formula & symmetry & system & theory & V/N [Å3/atom] & expt. \\
\hline
AuMnS₂ & #166 & - & PET-OMat-S (machine-learned potential) & 18 & - \\
Tl2Te5 & I4/m & +0.8% biaxial strain in the (110) plane & PET-OMat-S+D3(BJ) (machine-learned potential) & 34 & - \\
ordered SrHf₀.₅Ti₀.₅O₃ & #87 & +1% biaxial strain in the (110) plane & PBEsol+U & 13 & - \\
AgAuBi₂Cd₂ & #160 & -0.5% biaxial strain in the (0001) plane & SevenNet-l3i5 (machine-learned potential) & 26 & - \\
ordered InAs₀.₂₅Sb₀.₇₅ & #160 & - & SevenNet-0 (machine-learned potential) & 35 & - \\
GeSi2N4 & Pm & at 5 GPa & PET-OMat-S (machine-learned potential) & 11 & - \\
PbTi4C3Ge2 & R3m & at 6 GPa & LDA & 16 & - \\
Hf2S & P63/mmc & - & PET-MAD-S 1.6 (machine-learned potential) & 19 & - \\
LaRu3As2 & P6/mmm & - & MACE-MPA-0 (machine-learned potential) & 18 & - \\
Pb₂S₂SnTe & #71 & - & PET-OMat-S (machine-learned potential) & 29 & - \\
Cd2VAsO7 & Cm & - & SevenNet-0 (machine-learned potential) & 15 & - \\
La₂NP & #166 & -1.5% biaxial strain in the (0001) plane & PET-MAD-S 1.6 (machine-learned potential) & 22 & - \\
K4PbI6 & Pbam & - & PBEsol & 40 & - \\
AuCu₆ & #166 & -1% uniaxial strain along [0001] & GFN1-xTB (tight binding) & 15 & - \\
MgCdSc4Se8 & F-43m & - & PET-OMat-S (machine-learned potential) & 26 & - \\
CO₄Si & #20 & - & PBEsol & 10 & - \\
ordered Zr₀.₂₅Ti₀.₇₅N & #221 & +1% uniaxial strain along [001] & RPBE & 11 & - \\
rhodochrosite (CMnO₃) & - & - & r2SCAN & 10 & volume = 10.32 Å³/atom (diffraction) \\
wurtzite AlN & #186 & at 12 GPa & r2SCAN+D4 & 10 & AlN (P63mc) at ambient pressure: volume = 10.43 Å³/atom (diffraction) \\
ordered Sn₀.₅Ge₀.₅Te & #166 & +1.2% biaxial strain in the (0001) plane & MACE-MPA-0 (machine-learned potential) & 30 & - \\
ordered In₀.₅GaAl₀.₅O₃ & #146 & - & SevenNet-l3i5 (machine-learned potential) & 10 & - \\
ordered Ge₀.₂₅Si₀.₇₅ & #156 & -1.2% biaxial strain in the (0001) plane & Tersoff (force field) & 20 & - \\
ordered Ta₀.₅Nb₀.₅Al₅ & #149 & +2.25% biaxial strain in the (0001) plane & PBE & 17 & - \\
AgO₆Ti₂Y & #121 & - & r2SCAN & 11 & - \\
Hf3Ta2Al3 & P63/mcm & - & MACE-MPA-0 (machine-learned potential) & 19 & - \\
As₃Ga₂Tl & #119 & - & LDA & 25 & - \\
Cu₂GeO₂ & #15 & - & PBEsol & 12 & - \\
AgI₆K₂Lu & #225 & - & PBEsol & 40 & - \\
antiperovskite Ca₃OPb & #221 & - & optB88-vdW & 23 & volume = 22.77 Å³/atom (diffraction) \\
cubic perovskite SrNbO3 & Pm-3m & - & PBEsol & 13 & SrNbO3 (Pnma): volume = 13.07 Å³/atom (diffraction) \\
ordered Cd₀.₇₅Zn₀.₂₅Te & #65 & - & PET-MAD-S 1.6 (machine-learned potential) & 28 & - \\
B₆InP₇ & #42 & - & PBE+D3 & 18 & - \\